crystal & space group & case & functional & remark & result & experiment \\
\hline
L12 Fe₃Au & - & - & DFT-PBEsol & - & wavenumber of the lowest-lying optical phonon at the Brillouin zone centre (negative if imaginary) 135.0 cm⁻¹ & - \\
Sr₂ZnBi₂ & Ibam & +1.2% uniaxial deformation along [001] & PBE+D3 & - & E_strain 0.786 meV per atom; stress along the uniaxial loading direction (positive for tension) 0.589 GPa & - \\
hexagonal Sb4GeTe7 & P-3m1 & - & DFT (LDA) & - & atomic volume 30 Å3/atom & - \\
ScSb₃Se₄Te₂ & - & 2D sheet & DFT-PBEsol & doubtful & E_vac − E_CBM 4.4 eV & - \\
In₂Ga₂NAs₃ & R3m & - & DFT-r2SCAN & - & density of states within about 0.2 eV of the Fermi energy 0.068 states/eV per atom & - \\
In2AlPAs2 & Imm2 & +3% shear strain between [010] and [001] & HSE06@PBE & - & theoretical lowest direct band-gap energy E_dir 1.235 eV & - \\
tetragonal barium titanium oxide & - & -3% uniaxial deformation along [001] & DFT-PBE & - & strain averaged over the two transverse directions 0.662 % & - \\
PbSnO₂ & P4mm & - & rev-vdW-DF2 & - & wavenumber of the lowest-lying optical phonon at the Brillouin zone centre (negative if imaginary) 97.73 cm⁻¹ & - \\
4H-elemental silicon & - & - & GFN1-xTB (tight binding) & - & atomic volume 22 Å3/atom & Si (Fd-3m): volume = 20.02 Å³/atom (diffraction) \\
HfNbO₄ & P4̄m2 & at p = 20 GPa & revPBE & - & density of states within about 0.2 eV of the Fermi energy 0.659 states/eV per atom & - \\
WTiO4 & Cmmm & +2% biaxial strain in the (010) plane & DFT-r2SCAN & - & distance from oxygen to the furthest atom in its first coordination sphere 2.021 Å; strain perpendicular to the (010) plane -0.896 % & - \\
SrHf₂W₂S₆ & P4/mmm & - & DFT-PBEsol & - & theoretical energy gap 0.0 eV & - \\
Cs2ClBr & P4/mmm & +2.4% biaxial strain in the (001) plane & PET-OMAD-S (machine-learned potential) & - & wavenumber of the lowest-lying optical phonon at the Brillouin zone centre (negative if imaginary) 30.33 cm⁻¹ & - \\
trigonal Te & P3121 & - & DFT (LDA) & - & bulk elastic modulus 40 GPa & bulk modulus = 23 GPa (298 K, isothermal) \\
Er₂MnGa₁₀ & I4/mmm & - & DFT-PBE & - & formation energy from the elements -0.3 eV/atom & - \\
BaPb3 & Pm-3m & - & WC & - & density of states within about 0.4 eV of the Fermi energy 0.451 states/eV per atom & - \\
SnSiC2 & P3m1 & +3% uniaxial strain along [1-100], other dimensions held & DFT-PBEsol & - & reciprocal of the direction-averaged inverse hole effective mass 0.450 m₀; E_strain 11.62 meV per atom; stress along the uniaxial loading direction (positive for tension) 9.339 GPa & - \\
GdPdSi₃ & P2/m & - & PBE+U & - & maximum local spin moment 6.910 μ_B & - \\
α-scandium & - & at p = 3 GPa & DFT-PBE & - & wavenumber of the lowest-lying optical phonon at the Brillouin zone centre (negative if imaginary) 136.5 cm⁻¹ & - \\
TaVWN₃ & Amm2 & -2.4% uniaxial deformation along [001] & DFT-r2SCAN & - & distance from tantalum to the furthest atom in its first coordination sphere 2.193 Å; strain averaged over the two transverse directions 0.530 % & - \\
AgNiO₂ (silver nickel oxide) & R3̄m & at p = 5 GPa & DFT-PBE & - & density of states within about 0.2 eV of the Fermi energy 0.566 states/eV per atom; ⟨v_F⟩ 2.687 10⁵ m/s; spin polarization near E_F 53.11 %; maximum local spin moment 0.511 μ_B & AgNiO2 (2H delafossite, charge-ordered tripled cell, P6322) at ambient pressure: ordered moment = 1.552 μB (for Ni, 4 K, neutron powder diffraction) \\
ordered Cd₀.₅Hg₀.₅Te & P4/mmm & - & DFT-PBE & - & density of states within about 0.2 eV of the Fermi energy 0.491 states/eV per atom; ⟨v_F⟩ 6.265 10⁵ m/s & - \\
FeBrI & R3m & - & rev-vdW-DF2 & - & formation energy from the elements -0.5 eV/atom & - \\
ordered HgSe₀.₅Te₀.₅ & C2/m & fixed Pb₂SeTe cell & rev-vdW-DF2 & - & mean nearest-neighbour (NN) spacing 2.760 Å; mean Hg-site bond distance (CN = 5) 3.203 Å & - \\